Computed values

| Compound | Symmetry | Case | lab value | Functional | Remark | Result |
|---|---|---|---|---|---|---|
| rhombohedral calcium lanthanum niobium oxide (Ca2LaNbO6) | R3, No. 146 | - | - | LC-ωPBE | - | calculated maximum bandgap in the neighbourhood of the Fermi energy 10.98 eV; calculated occupied-unoccupied gap 10.98 eV |
| orthorhombic magnesium cadmium telluride (MgCdTe2) | Pmc2_1, No. 26 | Se at the Te position (site 1 of 2), 6.25% Se doping | - | GW (G0W0 from HSE06) | - | calculated maximum bandgap in the neighbourhood of the Fermi energy 2.735 eV; calculated occupied-unoccupied gap 2.735 eV |
| tetragonal Ga2S2Te | I4_1md, No. 109 | Ag at the Ga position, 1 out of 12 | - | LDA | - | calculated maximum bandgap in the neighbourhood of the Fermi energy 0.848 eV; calculated occupied-unoccupied gap 0.545 eV |
| tetragonal CuGa3As2Te2 | P-4m2, No. 115 | Bi at the As position, 1 out of 8 | - | r2SCANh | - | calculated maximum bandgap in the neighbourhood of the Fermi energy 0.696 eV; calculated occupied-unoccupied gap 0.696 eV |
| orthorhombic magnesium cadmium oxide (Mg3CdO4) | Cmmm, No. 65 | Hg at the Cd position, 1 out of 4 | - | DD-RSH-CAM | - | calculated maximum bandgap in the neighbourhood of the Fermi energy 4.815 eV; calculated occupied-unoccupied gap 4.815 eV |
| YInO3 | Pnma | Hg substituting for In, 1 in 8 | undoped YInO3 (P63cm): band gap = 3.8 eV (powder, diffuse reflectance edge) | HSE | - | calculated maximum bandgap in the neighbourhood of the Fermi energy 1.978 eV; calculated occupied-unoccupied gap 1.378 eV; total spin moment per cell 1 μB; maximum site-projected spin moment 0.274 μB |
| triclinic K2B2Se7 | P-1, No. 2 | - | - | HSE | - | calculated maximum bandgap in the neighbourhood of the Fermi energy 2.700 eV; calculated occupied-unoccupied gap 2.700 eV |
| rhombohedral gallium aluminum nitride (Ga3Al4N7) | R-3m, No. 166 | Zn at the Al position (site 2 of 2), 25% Zn doping | - | r2SCANh | doubtful: the moment doesn't fit the electron count, so bands are partly filled on this k-mesh | calculated maximum bandgap in the neighbourhood of the Fermi energy 2.530 eV; calculated occupied-unoccupied gap 0.000 eV; total spin moment per cell 0.750 μB; maximum site-projected spin moment 0.391 μB |
| trigonal SnGeS2Se2 | P3m1, No. 156 | - | - | evGW@r2SCAN | doubtful | calculated maximum bandgap in the neighbourhood of the Fermi energy 0.983 eV; calculated occupied-unoccupied gap 0.983 eV |
| tetragonal Cu2HgI4 (copper mercury iodide) | P-42m, No. 111 | - | Cu2HgI4 (I-42m): band gap = 1.96 eV (film, optical measurement) | HSE | doubtful | calculated maximum bandgap in the neighbourhood of the Fermi energy 1.414 eV |
| zircon-type lutetium orthovanadate | - | Sb at the Lu position, 1 out of 6 | undoped LuVO4 (I41/amd): band gap = 3.79 eV (normal-incidence reflectance maximum) | r2SCAN+D3(BJ)-ATM | - | calculated maximum bandgap in the neighbourhood of the Fermi energy 2.228 eV; calculated occupied-unoccupied gap 2.228 eV |
| tetragonal LaCu2BiO2Se2 | P4mm, No. 99 | Cd at the Bi position, 1 out of 4 | - | LDA | - | calculated maximum bandgap in the neighbourhood of the Fermi energy 0.555 eV; calculated occupied-unoccupied gap 0.000 eV |
| orthorhombic Y2SSe2 | Immm, No. 71 | - | - | MS-B86bl | - | calculated maximum bandgap in the neighbourhood of the Fermi energy 1.450 eV; calculated occupied-unoccupied gap 1.450 eV |
| triclinic In4Ga4P7As | P1, No. 1 | - | - | HSE | - | calculated maximum bandgap in the neighbourhood of the Fermi energy 1.488 eV; calculated occupied-unoccupied gap 1.488 eV |
| tetragonal cesium gold hydride (Cs2AuH5) | I4mm, No. 107 | Rb at the Cs position, 1 out of 8 | - | HSE | doubtful | calculated maximum bandgap in the neighbourhood of the Fermi energy 2.284 eV |
| Ca5P3H | P63/mcm | - | - | GGA-PBEsol | - | calculated maximum bandgap in the neighbourhood of the Fermi energy 0.526 eV; calculated occupied-unoccupied gap 0.526 eV |
| rhombohedral calcium magnesium titanium oxide (CaMgTi2O6) | R3, No. 146 | neutral O-site vacancy (4-fold site), periodic cell with 40 atoms | - | HSE | - | calculated maximum bandgap in the neighbourhood of the Fermi energy 3.347 eV; calculated occupied-unoccupied gap 1.798 eV |
| tetragonal AgCu2SbS4 | I-42m, No. 121 | neutral Cu self-interstitial, periodic cell with 32 atoms | - | HSE | - | calculated maximum bandgap in the neighbourhood of the Fermi energy 0.583 eV; calculated occupied-unoccupied gap 0.000 eV |
| monoclinic indium gallium antimonide (In5GaSb6) | Cm, No. 8 | As at the Sb position (site 4 of 6), 1 out of 18 | - | HSE | - | calculated maximum bandgap in the neighbourhood of the Fermi energy 0.325 eV; calculated occupied-unoccupied gap 0.325 eV |
| tetragonal AgCuHgSiSe4 | I-4, No. 82 | In at the Hg position, 1 out of 4 | - | HSE | - | calculated maximum bandgap in the neighbourhood of the Fermi energy 0.457 eV; calculated occupied-unoccupied gap 0.000 eV |
| Ba3SrO4 | Cmmm | - | - | DSH | - | calculated maximum bandgap in the neighbourhood of the Fermi energy 4.646 eV; calculated occupied-unoccupied gap 4.646 eV |
| monoclinic CaB2S4 | Cc, No. 9 | neutral S-site vacancy (site 2 of 4), periodic cell with 42 atoms | - | DSH | - | calculated maximum bandgap in the neighbourhood of the Fermi energy 4.069 eV; calculated occupied-unoccupied gap 4.069 eV |
| orthorhombic Cd2Hg2SeTe3 | Amm2, No. 38 | neutral Se-on-Hg antisite, periodic cell with 32 atoms | - | B3LYP | - | calculated maximum bandgap in the neighbourhood of the Fermi energy 1.113 eV; calculated occupied-unoccupied gap 1.113 eV |
| orthorhombic ZnGePAs | I2_12_12_1, No. 24 | S at the P position, 1 out of 8 | - | HSE | - | calculated maximum bandgap in the neighbourhood of the Fermi energy 0.993 eV; calculated occupied-unoccupied gap 0.000 eV |